Calculations on rhombohedral YCuF₆ (R3̄, rhombohedral) with SevenNet-l3i5 (machine-learned potential) yield an elastic constant C44 of 29.79 GPa, a Poisson's ratio from the Hill-averaged bulk and shear moduli of -0.040, an aggregate compressional wave velocity VP of 3.227 km/s, a vt (polycrystal) of 2.325 km/s and a θD from the mean sound velocity of 300.2 K.
With PET-OMat-S (machine-learned potential), we obtain for rhombohedral TlCu₂InCl₆ (R3̄, rhombohedral) an elastic constant C44 of 4.31 GPa, a Poisson's ratio from the Hill-averaged bulk and shear moduli of 0.370, an aggregate compressional wave velocity VP of 2.606 km/s, a vt (polycrystal) of 1.183 km/s and a θD from the mean sound velocity of 129.7 K.
Calculations on tetragonal Pt₂Ni₃ (I4/mmm, tetragonal) with EAM (force field) yield an elastic constant C44 of 90.97 GPa, a Poisson's ratio from the Hill-averaged bulk and shear moduli of 0.369, an aggregate compressional wave velocity VP of 4.197 km/s, a vt (polycrystal) of 1.914 km/s and a θD from the mean sound velocity of 279.4 K.
Calculations on CoPtNiGa (P4/nmm) with MACE-MPA-0 (machine-learned potential) yield an elastic constant C44 of 86.42 GPa, a Poisson's ratio from the Hill-averaged bulk and shear moduli of 0.339, an aggregate compressional wave velocity VP of 4.707 km/s, a vt (polycrystal) of 2.323 km/s and a θD from the mean sound velocity of 330.3 K.
Calculations on tetragonal KZnBi (P4/nmm, tetragonal) with PET-OMAD-S+D3(BJ) (machine-learned potential) yield an elastic constant C44 of 8.28 GPa, a Poisson's ratio from the Hill-averaged bulk and shear moduli of 0.301, an aggregate compressional wave velocity VP of 2.705 km/s, a vt (polycrystal) of 1.443 km/s and a θD from the mean sound velocity of 158.9 K.
With PET-MAD-S 1.6 (machine-learned potential), we obtain for tetragonal AgInPb₅ (P4/mmm, tetragonal) an elastic constant C44 of 10.17 GPa, a Poisson's ratio from the Hill-averaged bulk and shear moduli of 0.401, an aggregate compressional wave velocity VP of 2.350 km/s, a vt (polycrystal) of 0.955 km/s and a θD from the mean sound velocity of 103.2 K.
Calculations on tetragonal CsNa₂AsSe₄ (I4̄2m, tetragonal) with PET-OMat-S (machine-learned potential) yield an elastic constant C44 of 6.51 GPa, a Poisson's ratio from the Hill-averaged bulk and shear moduli of 0.309, an aggregate compressional wave velocity VP of 2.748 km/s, a vt (polycrystal) of 1.444 km/s and a θD from the mean sound velocity of 149.1 K.
Calculations on trigonal Ta₃TiC₂Ge₂ (P3m1, trigonal) with PET-MAD-S 1.6 (machine-learned potential) yield an elastic constant C44 of 142.1 GPa, a Poisson's ratio from the Hill-averaged bulk and shear moduli of 0.299, an aggregate compressional wave velocity VP of 5.034 km/s, a vt (polycrystal) of 2.696 km/s and a θD from the mean sound velocity of 373.3 K.
With PET-OMat-S (machine-learned potential), we obtain for tetragonal Ta₂WGe₂ (P4/mbm, tetragonal) an elastic constant C44 of 103.1 GPa, a Poisson's ratio from the Hill-averaged bulk and shear moduli of 0.320, an aggregate compressional wave velocity VP of 4.609 km/s, a vt (polycrystal) of 2.374 km/s and a θD from the mean sound velocity of 311.5 K.
With EAM (force field), we obtain for Fe9Co2Pd (P4/mmm) an elastic constant C44 of 115.8 GPa, a Poisson's ratio from the Hill-averaged bulk and shear moduli of 0.322, an aggregate compressional wave velocity VP of 5.718 km/s, a vt (polycrystal) of 2.928 km/s and a θD from the mean sound velocity of 429.0 K.
Calculations on tetragonal AgGaTe₂ (silver gallium telluride) (P4̄m2, tetragonal) with PET-OMat-S (machine-learned potential) yield an elastic constant C44 of 22.29 GPa, a Poisson's ratio from the Hill-averaged bulk and shear moduli of 0.324, an aggregate compressional wave velocity VP of 3.285 km/s, a vt (polycrystal) of 1.675 km/s and a θD from the mean sound velocity of 176.4 K. Experiment gives AgGaTe2 (I-42d) a longitudinal speed of sound of 2.99 km/s. Experiment gives AgGaTe2 (chalcopyrite, I-42d) a Debye temperature of 212 K.
Calculations on tetragonal Ca₃LaPd₄ (P4/mmm, tetragonal) with MACE-MPA-0 (machine-learned potential) yield an elastic constant C44 of 20.35 GPa, a Poisson's ratio from the Hill-averaged bulk and shear moduli of 0.330, an aggregate compressional wave velocity VP of 3.672 km/s, a vt (polycrystal) of 1.849 km/s and a θD from the mean sound velocity of 217.6 K.
With MACE-MPA-0 (machine-learned potential), we obtain for hexagonal W₄GeC₂As (P6̄m2, hexagonal) an elastic constant C44 of 84.47 GPa, a Poisson's ratio from the Hill-averaged bulk and shear moduli of 0.329, an aggregate compressional wave velocity VP of 4.862 km/s, a vt (polycrystal) of 2.455 km/s and a θD from the mean sound velocity of 348.2 K.
Calculations on rhombohedral H₄MnBi₃NS₆ (R3, rhombohedral) with DFT-PBEsol yield an elastic constant C44 of 22.92 GPa, a largest on-site spin moment of 4.266 μ_B, a Poisson's ratio from the Hill-averaged bulk and shear moduli of 0.261, an aggregate compressional wave velocity VP of 3.044 km/s, a vt (polycrystal) of 1.732 km/s and a θD from the mean sound velocity of 216.5 K.
Calculations on rhombohedral HfTa₂SiC₃ (R3m, rhombohedral) with SevenNet-l3i5 (machine-learned potential) yield an elastic constant C44 of 47.92 GPa, a Poisson's ratio from the Hill-averaged bulk and shear moduli of 0.335, an aggregate compressional wave velocity VP of 5.169 km/s, a vt (polycrystal) of 2.578 km/s and a θD from the mean sound velocity of 374.6 K.
Calculations on hexagonal Na₃Ba₃As₂Bi (P6̄2m, hexagonal) with MACE-MPA-0+D3(BJ) (machine-learned potential) yield an elastic constant C44 of 23.90 GPa, a Poisson's ratio from the Hill-averaged bulk and shear moduli of 0.209, an aggregate compressional wave velocity VP of 3.220 km/s, a vt (polycrystal) of 1.954 km/s and a θD from the mean sound velocity of 204.4 K.
Calculations on trigonal HfPt₂S₃Se₃ (P3m1, trigonal) with PET-MAD-S 1.6+D3(BJ) (machine-learned potential) yield an elastic constant C44 of 19.64 GPa and a Poisson's ratio from the Hill-averaged bulk and shear moduli of 0.221.
Calculations on tetragonal BaAgSi₆ (P4/mmm, tetragonal) with PET-OMat-S (machine-learned potential) yield an elastic constant C44 of 21.89 GPa, a Poisson's ratio from the Hill-averaged bulk and shear moduli of 0.354, an aggregate compressional wave velocity VP of 4.710 km/s, a vt (polycrystal) of 2.237 km/s and a θD from the mean sound velocity of 276.6 K.
With SevenNet-l3i5 (machine-learned potential), we obtain for VTaMoMn (P42/mmc) an elastic constant C44 of 49.84 GPa, a Poisson's ratio from the Hill-averaged bulk and shear moduli of 0.402, an aggregate compressional wave velocity VP of 5.071 km/s, a vt (polycrystal) of 2.056 km/s and a θD from the mean sound velocity of 283.4 K.
With PET-OMat-S (machine-learned potential), we obtain for tetragonal Nb₃Mn₂Ag (P4/mmm, tetragonal) an elastic constant C44 of 56.23 GPa, a Poisson's ratio from the Hill-averaged bulk and shear moduli of 0.348, an aggregate compressional wave velocity VP of 5.216 km/s, a vt (polycrystal) of 2.517 km/s and a θD from the mean sound velocity of 335.9 K.
Calculations on hexagonal Al (aluminum) (P6/mmm, hexagonal) with EAM (force field) yield an elastic constant C44 of 5.60 GPa, a Poisson's ratio from the Hill-averaged bulk and shear moduli of 0.414, an aggregate compressional wave velocity VP of 6.249 km/s, a vt (polycrystal) of 2.394 km/s and a θD from the mean sound velocity of 309.3 K. In the lab, Al (Fm-3m) shows a Poisson's ratio of 0.345 (293 K, isotropic aggregate), a longitudinal speed of sound of 6.26 km/s (293 K, isotropic solid), a transverse speed of sound of 3.13 km/s (at 5 MHz) and a Debye temperature of 398 K (representative value).
Calculations on ErPS4 (I41/amd) with MACE-MPA-0 (machine-learned potential) yield an elastic constant C44 of 23.15 GPa, a Poisson's ratio from the Hill-averaged bulk and shear moduli of 0.349, an aggregate compressional wave velocity VP of 4.071 km/s, a vt (polycrystal) of 1.960 km/s and a θD from the mean sound velocity of 228.8 K.
Calculations on cubic SrVS₃ (Pm3̄m, cubic) (on the lattice of SrSiS3) with DFT-PBEsol yield an elastic constant C44 of 35.12 GPa, a largest on-site spin moment of 0.121 μ_B and a Poisson's ratio from the Hill-averaged bulk and shear moduli of 0.356.
With MACE-MPA-0 (machine-learned potential), we obtain for rhombohedral Ba₄BiO₆ (R3̄c, rhombohedral) an elastic constant C44 of 31.09 GPa, a Poisson's ratio from the Hill-averaged bulk and shear moduli of 0.308, an aggregate compressional wave velocity VP of 4.035 km/s, a vt (polycrystal) of 2.124 km/s and a θD from the mean sound velocity of 261.3 K.
With SevenNet-l3i5 (machine-learned potential), we obtain for tetragonal KGdRu₂O₆ (P4/mmm, tetragonal) an elastic constant C44 of 51.72 GPa, a Poisson's ratio from the Hill-averaged bulk and shear moduli of 0.350, an aggregate compressional wave velocity VP of 6.211 km/s, a vt (polycrystal) of 2.986 km/s and a θD from the mean sound velocity of 432.3 K.
Calculations on rhombohedral Ti₂CuAl₂ (R3m, rhombohedral) with SevenNet-0 (machine-learned potential) yield an elastic constant C44 of 19.76 GPa, a Poisson's ratio from the Hill-averaged bulk and shear moduli of 0.417, an aggregate compressional wave velocity VP of 5.410 km/s, a vt (polycrystal) of 2.039 km/s and a θD from the mean sound velocity of 274.1 K.
Calculations on rhombohedral Al₄BAs₄Sb (R3m, rhombohedral) with PET-MAD-S 1.6 (machine-learned potential) yield an elastic constant C44 of 37.38 GPa, a Poisson's ratio from the Hill-averaged bulk and shear moduli of 0.261, a HV (empirical estimate) of 5.980 GPa, an aggregate compressional wave velocity VP of 5.521 km/s, a vt (polycrystal) of 3.138 km/s and a θD from the mean sound velocity of 369.0 K.
Calculations on Cd2Hg2SSe3 (P3m1) with DFT-PBEsol yield an elastic constant C44 of 12.23 GPa, a Poisson's ratio from the Hill-averaged bulk and shear moduli of 0.376, an aggregate compressional wave velocity VP of 3.291 km/s, a vt (polycrystal) of 1.468 km/s and a θD from the mean sound velocity of 162.9 K.
With MACE-MPA-0 (machine-learned potential), we obtain for tetragonal Mn₂FePtNi₂ (P4mm, tetragonal) an elastic constant C44 of 114.2 GPa, a Poisson's ratio from the Hill-averaged bulk and shear moduli of 0.335, an aggregate compressional wave velocity VP of 4.834 km/s, a vt (polycrystal) of 2.407 km/s and a θD from the mean sound velocity of 341.3 K.
Calculations on trigonal RbTlZn₂As₂ (P3̄m1, trigonal) (on the lattice of RbTlZn2Sb2) with DFT-PBEsol yield an elastic constant C44 of 11.30 GPa, a Poisson's ratio from the Hill-averaged bulk and shear moduli of 0.161, an aggregate compressional wave velocity VP of 2.586 km/s, a vt (polycrystal) of 1.643 km/s and a θD from the mean sound velocity of 172.7 K.
Calculations on chalcopyrite zinc germanium arsenide (at 0.5 GPa) with PET-OMAD-S (machine-learned potential) yield an elastic constant C44 of 47.66 GPa, a Poisson's ratio from the Hill-averaged bulk and shear moduli of 0.269, an aggregate compressional wave velocity VP of 4.667 km/s, a vt (polycrystal) of 2.623 km/s and a θD from the mean sound velocity of 308.9 K. In the lab, ZnGeAs2 (I-42d) at ambient pressure shows a transverse speed of sound of 2.73 km/s and a Debye temperature of 263 K (from elastic constants).
Calculations on tetragonal Nb₈Au (I4/mmm, tetragonal) with GFN1-xTB (tight binding) yield an elastic constant C44 of 58.51 GPa, a Poisson's ratio from the Hill-averaged bulk and shear moduli of 0.350, an aggregate compressional wave velocity VP of 4.092 km/s, a vt (polycrystal) of 1.964 km/s and a θD from the mean sound velocity of 250.6 K.